compound	symmetry	case	theory	remark	result	experiment
CuAgS	Pnma	-	DFT (PBE)	-	crystal density 6.05 g/cm³; E_compound − E_competing phases 23 meV/atom; cohesive energy 3.15 eV atom⁻¹	CuAgS (stromeyerite, Cmcm): density = 6.194 g/cm³ (X-ray density)
Fe2RhSi	F-43m	-	DFT (PBE)	-	total magnetic moment per atom 1.23 μ_B/atom	-
AlCoNi2Li4O8	P-1	-	r2SCAN meta-GGA	-	formation energy per atom -1.88 eV atom⁻¹	-
CoF4	Cmc21	-	r2SCAN meta-GGA	-	total magnetic moment per atom 1.00 μ_B/atom	-
AuGd	Pmma	-	r2SCAN meta-GGA	-	total magnetic moment per atom 0.00 μ_B/atom	-
Rb2PbCl6	Fm-3m	-	DD-RSH-CAM with spin-orbit coupling	-	calculated energy band gap 3.96 eV	-
MoHgPbO5	C2/c	-	HSE06 hybrid DFT	-	calculated energy band gap 3.94 eV	-
MgLaSb	P4/nmm	-	r2SCAN meta-GGA	-	atomic volume 28.4 Å³/atom	-
Mg3AsP	P-3m1	-	HSE06 hybrid DFT	-	calculated smallest direct gap 2.17 eV	-
Sc2W3O12	R32	-	r2SCAN meta-GGA	-	calculated smallest direct gap 4.73 eV	-
ScRuPdAl	F-43m	-	r2SCAN meta-GGA	-	bulk modulus B 167 GPa	-
full-Heusler Pd2MgSb	-	-	DFT (PBE)	-	bulk modulus B 107 GPa	-
BeCo2B3	P6/mmm	-	r2SCAN meta-GGA	-	crystal density 5.83 g/cm³; E_compound − E_competing phases 45 meV/atom; cohesive energy 5.50 eV atom⁻¹; DOS(E_F) 0.23 per eV per atom	-
Os3Ir2Cu3	P-6m2	-	r2SCAN meta-GGA	-	crystal density 17.78 g/cm³; cohesive energy 6.25 eV atom⁻¹; DOS(E_F) 0.678 per eV per atom	-
MgBe2(PO4)2	C2	-	HSE06 hybrid DFT	-	total magnetic moment per atom 0.00 μ_B/atom	-
In3S4	Fd-3m	no spin	r2SCAN meta-GGA	-	formation energy per atom -0.68 eV atom⁻¹	-
FeO2H	Pca21	-	r2SCAN meta-GGA	-	calculated energy band gap 1.46 eV	-
TaTlO3	R3m	-	HSE06 hybrid DFT	-	calculated energy band gap 1.49 eV	-
Ca3BN3	P4/mmm	-	r2SCAN meta-GGA	-	atomic volume 14.6 Å³/atom	volume = 14.78 Å³/atom (diffraction)
PdBa2Cl2	P-3m1	-	DFT (PBE)	-	calculated smallest direct gap 1.63 eV	-
Li2SiF6	P-31m	-	HSE06 hybrid DFT	-	calculated energy band gap 11.21 eV	-
Rb6V11O28	P1	-	r2SCAN meta-GGA	the magnetic order is undecided	total magnetic moment per atom 0.11 μ_B/atom	-
Bi3PbTi6	R3m	-	r2SCAN meta-GGA	-	crystal density 8.74 g/cm³; cohesive energy 3.96 eV atom⁻¹; DOS(E_F) 0.68 per eV per atom	-
LiGaS2	I-42d	-	r²SCANh	-	total magnetic moment per atom 0.00 μ_B/atom	-